Computed values

Q: What does DFT (r2SCAN) give for monoclinic Mo3Co (space group C2/m, no. 12)?
A: The volume is 14.7 Å³/atom.

Task: estimate the r2SCAN+D3(BJ) result for Mg2SCl2 (space group P-3m1).
Answer: volume 20.0 Å³/atom

Task: estimate the MACE-MPA-0 (machine-learned potential) result for tetragonal CoZr2 (space group I4/mcm, no. 140).
Answer: volume 18.5 Å³/atom
In the lab, it shows a volume of 18.62 Å³/atom (diffraction).

Task: estimate the DFT (PBEsol) result for ZrAl2B6 (space group R-3m).
Answer: volume 9.2 Å³/atom